Computed values

crystal & symmetry & system & method & net magnetization [μB/atom] & observed \\
\hline
Heusler GaMnCo2 & Fm-3m, cubic & +1.5% strain applied along the [110] axis & PW91 & 1.03 & unstrained GaMnCo2 (L21 full Heusler, Fm-3m): saturation moment per atom 1 μB (single crystal, SQUID magnetometry) \\